At the rVV10 level, a nanosheet of ordered Sn0.6Ge0.4Se2 in C2/m (layer number N = 1) shows a formation energy of -0.10 eV per atom.
At the GGA-PBEsol level, MgPtAs in F-43m shows a formation energy of -0.59 eV per atom.
According to GGA-PBEsol, CdAl4Sb2As2Se in Pm has a formation energy of -0.31 eV per atom.
According to HSE, ordered Cd0.6Zn0.4Se0.2Te0.8 in Imm2 has a formation energy of -0.63 eV per atom.
At the GGA-PBEsol level, the potassium iridium sulfide KIrS2 in R-3m shows a formation energy of -0.78 eV per atom.
According to LDA, MnAu6Ag2 intermetallic in C2/m (remark: doubtful: it includes the strain energy of another functional's geometry) has a formation energy of 0.01 eV per atom.
According to PET-OMat-S (machine-learned potential), the cobalt iron silicide Co2FeSi in Pm-3m has a formation energy of -0.32 eV per atom. When Co2FeSi (Fm-3m) is measured, the formation enthalpy is -154 kJ/mol (powder, 298 K, high-temperature direct synthesis calorimetry).
According to LDA, the cobalt chromium phosphide CoCrP2 in P2_1/m (remark: doubtful: it includes the strain energy of another functional's geometry) has a formation energy of -0.71 eV per atom.